{"compound": "tetragonal Rh4CoGa5(110) surface", "space_group": "P4/mmm", "system": "8.4 Å film", "method": "PBEsol", "total magnetic moment per atom [μ_B/atom]": 0.02}
{"compound": "tetragonal FeRhCu2", "space_group": "I-4m2", "method": "r2SCAN", "total magnetic moment per atom [μ_B/atom]": 0.99}
{"compound": "monoclinic Sc2V3O8(100) surface", "space_group": "C2/m", "system": "14.9 Å film", "method": "PBEsol", "total magnetic moment per atom [μ_B/atom]": 0.38}
{"compound": "cubic Fe3NiN", "space_group": "Pm-3m", "method": "TM", "total magnetic moment per atom [μ_B/atom]": 1.62, "experiment": "saturation moment per atom 1.43 μB (powder)"}